Calculations on CoCuGe2La (1 0 0) (space group I-4m2) (8.3 Å thin film) with GGA-PBEsol yield a net moment of 0.0 μB per atom.
Calculations on Cd3S5Zn2 (0 1 0) (space group Cm) (8.1 Å thin film) with r2SCAN+D3(BJ) yield an electron affinity of 4.0 eV.
Calculations on O5Ta2 (0 1 0) (space group Pmmn) (13.0 Å thin film) with DFT-LDA yield a computed smallest direct gap of 1.822 eV. In experiments on bulk O5Ta2 (Amm2), the band gap is 4.0 eV (powder, diffuse reflectance).
With GGA-PBE, we obtain for Mg2SnGeO6 (space group R3) (remark: doubtful: it includes the strain energy of another functional's geometry) an energy of formation of -2.0 eV per atom.
Calculations on Hf2ZrTiO8 (space group I-42m) with GGA-PBEsol yield a lattice constant a of 4.996 Å and a lattice constant c of 10.34 Å.
Calculations on the (100) surface of HfVB2 (space group Pmn21) (9.2 Å film) with GGA-PBEsol yield a density of states within about 0.2 eV of the Fermi level of 0.567 states/eV per atom.
With GGA-PBE, we obtain for an I(Se) center (2-fold site) in LiPSe2 (space group Cc) (+2.4% biaxial strain in the (100) plane (indexed on the ordered cell), 1 in 16) a substitution energy of 0.7 eV.
With SevenNet-0 (machine-learned potential), we obtain for Al3NiPt (11-20) (space group P3m1) (6.2 Å thin film) a surface energy of 1.2 J/m².
With GGA-PBEsol, we obtain for C3Ti2V (0 0 1) (space group Immm) (9.0 Å thin film) a work function of 3.6 eV.
With GGA-PBE, we obtain for a Mg(Zn)× center in Mg2O3Zn (space group P-3m1) (24-atom supercell, referenced to the pure elements) a defect formation energy of -2.8 eV.
With r2SCAN meta-GGA, we obtain for an As(Si) center (site 1 of 4) in PdPt3Si4 (space group Pm) (25% As substitution) a density of states within about 0.4 eV of the Fermi level of 0.303 states/eV per atom.
With GGA-PBE, we obtain for CuAu-ordered GaInSb2 (space group P-4m2) an energy of mixing from InSb and GaSb in the F-43m structure of 15.27 meV/atom.
Calculations on Al3As2P (11-20) (space group P3m1) (4.0 Å thin film) with optB88-vdW yield a computed smallest direct gap of 2.281 eV.
Calculations on a S(Sn)× center (next to 6 S) in S3Sn2Te (space group P3m1) (24-atom simulation cell) with PBE+D3(BJ) yield a density of states within about 0.4 eV of the Fermi level of 0.285 states/eV per atom.
With GGA-PBE, we obtain for a Te(Sb) center (next to 2 Al, 1 Ga and 1 In) in AlGa2InSb4 (space group Pm) (6.25% Te substitution) a lattice constant a of 6.353 Å, a lattice constant b of 4.494 Å, a lattice constant c of 8.962 Å, a mean distance from the doped site to its 4 nearest neighbours of 2.848 Å and a change in volume per atom of 1.132 %.
Calculations on As substituting for Se (site 2 of 3) in Sn2PtSSe5 (space group Cm) (6.67% As) with GGA-PBE yield a computed widest gap near the Fermi level of 0.257 eV and a computed gap between filled and empty levels of 0.000 eV.
Calculations on a F(O) center (site 2 of 2) in O2Si (space group P6_322) (1 of 24 replaced) with r2SCAN meta-GGA yield a computed widest gap near the Fermi level of 5.402 eV and a computed gap between filled and empty levels of 0.000 eV. In experiments on undoped O2Si (amorphous, fused silica), the band gap is 9.0 eV (298 K).
With r2SCAN meta-GGA, we obtain for Ag3Au3Sn2 (space group Amm2) (remark: doubtful) a density of states within about 0.4 eV of the Fermi level of 0.287 states/eV per atom.
With DFT-LDA, we obtain for Ge substituting for Mn in a sheet of MnBi2Te4 (1 in 4) an electron affinity of 4.3 eV.
With DFT-LDA, we obtain for Si2TiW (0 1 0) (space group P-6m2) (5.9 Å thin film) (remark: doubtful: it includes the strain energy of another functional's geometry) a surface energy of 2.5 J/m².
Calculations on a Vac(Si)× center in C2SiW (space group P6_3mc) (32-atom simulation cell) with GGA-PBEsol yield a density of states within about 0.4 eV of the Fermi level of 0.374 states/eV per atom.
Calculations on trigonal Te (10-11) (space group P3_121) (16.0 Å thin film) with HSE06+D3(BJ) yield a computed band gap of 0.0 eV. Measurements on bulk Te (P3221) find a band gap of 0.33 eV.
Calculations on GeSiW (1 1 0) (space group I4mm) (4.6 Å thin film) with rev-vdW-DF2 yield a density of states within about 0.2 eV of the Fermi level of 0.912 states/eV per atom.
With GGA-PBE, we obtain for a Mo(Ti)× center in Mo3N4Ti (space group P6_3/mmc) (32-atom simulation cell) a density of states within about 0.4 eV of the Fermi level of 0.473 states/eV per atom.
With GGA-PBE, we obtain for YNiSi3 (space group Cmmm) a density of states within about 0.2 eV of the Fermi level of 0.270 states/eV per atom.
With GGA-PBEsol, we obtain for Al2B3InN6 (space group Cm) (remark: doubtful: the cell and its end members may not have kept one structure) an energy of mixing from InAl5N6 and InB5N6 in the Cm structure of 218.7 meV/atom.
With HSE06 hybrid DFT, we obtain for the (0001) surface of B6P (space group R-3m) (7.9 Å film) an ionization potential of 6.1 eV.
Calculations on the (100) surface of Ge4S3Se5 (space group C2) (10.2 Å film) with GGA-PBE yield a mean distance to the nearest neighbour of 2.315 Å, a distance between the film's outermost nuclei of 10.30 Å and a shortest distance between two atoms of 2.228 Å.
With GGA-PBE, we obtain for a H(i)× center in AsIn3Sb2 (space group P-3m1) (24-atom simulation cell) a density of states within about 0.4 eV of the Fermi level of 0.418 states/eV per atom.
Calculations on CSi5 (1 0 0) (space group Imm2) (7.1 Å thin film) with Tersoff (force field) yield a surface energy of 1.2 J/m².
With GGA-PBE, we obtain for rock-salt NSc (0 0 1) (space group Fm-3m) (13.6 Å thin film) a work function of 3.6 eV.
Calculations on CGeSiSn (space group Imm2) with GGA-PBEsol yield a computed band gap of 0.0 eV.